Calculated properties

Within r2SCAN+rVV10 with independent particles and HSE06's gap, Ca2SnI3 (No. 156) (gap: HSE06, wavelength: 589, thickness: 500) is found to have a variation of the optical absorption onset with polarisation of 0.71 eV, an optical absorption coefficient α at 589 nm of 7.23 per μm, a maximum theoretical power conversion efficiency (PCE) of a solar absorber layer 500 nm thick of 20.2 % and a high-frequency dielectric constant ε∞ in the independent-particle approximation of 6.11.

VN2O7 (P21/c) was studied in r2SCAN+U+rVV10, where its ΔHf equals -0.94 eV atom⁻¹.

Within r2SCAN+U, NaGa2Cr2O4 (No. 164) is found to have a volume of 11.8 Å³/atom.

Cs4WS5 (No. 11) was studied in HSE06, where its calculated minimum direct band gap equals 1.32 eV and its calculated band gap with SOC equals 1.25 eV.

Sr4PbTe5 (No. 87) was studied in r2SCAN+rVV10, where its calculated energy gap equals 2.16 eV.

Sr2LaSi (No. 62) was studied in r2SCAN, where its net magnetic moment μ equals 0.00 μ_B/atom.

Within r2SCAN+rVV10, Ta2O (No. 14) (no spin) is found to have a ΔHf of -1.38 eV atom⁻¹.

NbWMn6 (P4/mmm) was studied in r2SCAN, where its ΔHf equals 0.12 eV atom⁻¹.

LiCo2Rh (P4/mmm) was studied in r2SCAN, where its calculated energy gap equals 0.00 eV.

defect chalcopyrite CdGa2Te4 was studied in DD-RSH-CAM with spin-orbit coupling, where its calculated minimum direct energy gap less the fundamental gap with the dielectric-dependent range-separated hybrid DD-RSH-CAM equals 0.00 eV.

Sr3Sn2S7 (No. 55) was studied in G0W0 from r2SCAN (with r2SCAN's spin-orbit coupling added), where its calculated Eg^dir (G0W0+SOC) equals 1.76 eV and its calculated G₀W₀+SOC gap difference Eg(direct) − Eg(fundamental) equals 0.15 eV.

Sn5Si (No. 44) was studied in r2SCAN, where its ΔHf equals 0.07 eV atom⁻¹.

Ba2Ru3O9 (No. 197) was studied in r2SCAN, where its volume equals 14.8 Å³/atom.

Within r2SCAN+U, CrRuO4 (P2/c) is found to have a largest atomic magnetic moment of 2.25 Bohr magnetons, a saturation magnetization of 0.00 T and a FM stabilisation energy against the most favourable competing order of -221 meV per magnetic atom.

Within r2SCAN+rVV10, YF3 (P21/m) (no spin) is found to have a volume of 14.3 Å³/atom. As measured, YF3 (Pnma) has a volume of 11.95 Å³/atom (diffraction).

Within r2SCAN, Gd2TiO5 (Pnma) is found to have a crystallographic density Dx of 6.60 g/cc, a signed distance to the hull of all other phases (positive above) of -33 meV per atom and an energy of cohesion of 7.03 eV atom⁻¹.

Within r2SCAN+rVV10, NbRuS4 (No. 166) (remark: the magnetic order is undecided) is found to have a largest atomic magnetic moment of 1.19 Bohr magnetons, a saturation magnetization of 0.00 T, a magnitude of the spin polarisation P at the Fermi energy of 0.00 % and a FM stabilisation energy against the most favourable competing order of -1 meV per magnetic atom.

Within HSE06, YCdAsO (P4/nmm) is found to have a calculated energy gap of 1.49 eV.

Fe6InRh5O18 (P-31m) was studied in r2SCAN+U (remark: the magnetic order is undecided), where its net magnetic moment μ equals 0.33 μ_B/atom.

Within r2SCAN, Ca2TiVN4 (No. 11) is found to have a volume of 12.9 Å³/atom.

Within r2SCAN, MnFeSi (Pnma) is found to have a volume of 12.2 Å³/atom.

Within r2SCAN+rVV10, Cs2Ag2CdAs2 (No. 12) is found to have a net magnetic moment μ of 0.00 μ_B/atom.

Within r2SCAN, Gd2IrO5 (No. 2) is found to have a volume of 13.9 Å³/atom.

Within r2SCAN+U, La2NiInO6 (No. 26) is found to have a volume of 12.9 Å³/atom.

Within r2SCAN, Cu3MoO3 (No. 11) is found to have a crystallographic density Dx of 6.37 g/cc, a signed distance to the hull of all other phases (positive above) of 54 meV per atom, an energy of cohesion of 4.83 eV atom⁻¹ and a total DOS at the Fermi energy of 0.15 per eV per atom.

Ti2NbO5 (C2/m) was studied in r2SCAN+U, where its net magnetic moment μ equals 0.00 μ_B/atom.

Within PBEsol, Zn2SiO4 (I-42d) is found to have a crystallographic density Dx of 4.67 g/cc and a signed distance to the hull of all other phases (positive above) of 15 meV per atom. Measurements on Zn2SiO4 (willemite, R-3) find a density of 3.9 g/cm³.

Within r2SCAN+U, Mn7Fe16O32 (No. 2) is found to have a ΔHf of -1.76 eV atom⁻¹.

Within r2SCAN+rVV10, Sn3(PO4)P (No. 143) is found to have a ΔHf of -1.25 eV atom⁻¹.

W2RuSi3 (No. 1) was studied in r2SCAN, where its crystallographic density Dx equals 11.01 g/cc, its signed distance to the hull of all other phases (positive above) equals 80 meV per atom, its energy of cohesion equals 6.34 eV atom⁻¹ and its total DOS at the Fermi energy equals 0.26 per eV per atom.

A15 Nb was studied in r2SCAN, where its volume equals 18.5 Å³/atom. In experiments on Nb (Im-3m), the volume is 18.56 Å³/atom (diffraction).

Within r2SCAN, La2VAl3 (R-3m) is found to have a crystallographic density Dx of 5.03 g/cc, an energy of cohesion of 4.30 eV atom⁻¹ and a total DOS at the Fermi energy of 0.449 per eV per atom.